Computed values

At the G0W0 and the Wannier-Mott model, for the lowest exciton, which may be dark or indirect level, CsAg5Te3 in P42/mnm (on the r2SCAN+rVV10 structure) (remark: with the binding by the Wannier–Mott model) shows a calculated optical gap of 0.55 eV.
According to G0W0 and the Wannier-Mott model, for the lowest exciton, which may be dark or indirect, BaCu2GeS4 in No. 152 (r2SCAN-optimized structure) (remark: with the binding by the Wannier–Mott model) has a calculated optical gap of 2.37 eV. As measured, it has a band gap of 2.47 eV (powder).
At the G0W0 and the Bethe-Salpeter equation, for the lowest exciton, which may be dark or indirect level, Ag3PO4 in No. 218 (r2SCAN-optimized structure) (remark: estimated for the indirect exciton, with the direct one at 2.27 eV) shows a calculated optical gap of 2.12 eV.
According to G0W0 and the Bethe-Salpeter equation, for the lowest exciton, which may be dark or indirect, Pb4V2O4(Se2O5)(SeO3)4 in No. 43 (r2SCAN-optimized structure) has a calculated optical gap of 2.98 eV.
At the G0W0 and the Wannier-Mott model, for the lowest exciton, which may be dark or indirect level, RbAuI3 in No. 12 (structure relaxed with r2SCAN+rVV10) (remark: with the binding by the Wannier–Mott model) shows a calculated optical gap of 0.99 eV. As measured, it has a band gap of 1.11 eV (distorted double perovskite, monoclinic, powder absorption spectroscopy).
At the G0W0 and the Wannier-Mott model, for the lowest exciton, which may be dark or indirect level, PtSe2 in No. 164 (r2SCAN-optimized structure) (remark: estimated for the indirect exciton, with the direct one at 1.20 eV, and with the binding by the Wannier–Mott model) shows a calculated optical gap of 0.81 eV. When PtSe2 (1T, P-3m1) is measured, the band gap is 0.62 eV (film, bilayer, scanning tunneling spectroscopy).
At the G0W0 and the Bethe-Salpeter equation, for the lowest exciton, which may be dark or indirect level, Ag3VO4 in C2/c (on the r2SCAN structure) (remark: estimated for the indirect exciton, with the direct one at 2.26 eV) shows a calculated optical gap of 1.86 eV.
According to G0W0 and the Wannier-Mott model, for the lowest exciton, which may be dark or indirect, Cu2ZnSiS4 in No. 31 (r2SCAN-optimized structure) (remark: with the binding by the Wannier–Mott model) has a calculated optical gap of 2.70 eV. When it is measured, the band gap is 2.97 eV (wurtz-stannite, 300 K, indirect).
At the G0W0 and the Wannier-Mott model, for the lowest exciton, which may be dark or indirect level, KCu3S2 in C2/m (on the r2SCAN structure) (remark: estimated for the indirect exciton, with the direct one at 1.57 eV, and with the binding by the Wannier–Mott model) shows a calculated optical gap of 1.49 eV. When it is measured, the band gap is 1.46 eV (powder, UV-vis absorption).
At the G0W0 and the Wannier-Mott model, for the lowest exciton, which may be dark or indirect level, Ga4SnSe7 in No. 7 (structure relaxed with r2SCAN+rVV10) (remark: estimated for the indirect exciton, with the direct one at 3.00 eV, and with the binding by the Wannier–Mott model) shows a calculated optical gap of 2.93 eV. As measured, it has a band gap of 2.55 eV (monoclinic, single crystal).
At the G0W0 and the Wannier-Mott model, for the lowest exciton, which may be dark or indirect level, Sm2Ti2O5S2 in No. 139 (r2SCAN-optimized structure) (remark: with the binding by the Wannier–Mott model; 4f levels left out) shows a calculated optical gap of 2.24 eV. In the lab, Sm2Ti2O5S2 (I4/mmm) shows a band gap of 2.0 eV (approximate value).
At the G0W0 and the Bethe-Salpeter equation, for the lowest exciton, which may be dark or indirect level, PbVO3Cl in No. 62 (structure relaxed with r2SCAN+rVV10) (remark: estimated for the indirect exciton, with the direct one at 2.87 eV) shows a calculated optical gap of 2.69 eV. In experiments on PbVO3Cl (Pnma), the band gap is 2.25 eV (powder, diffuse reflectance).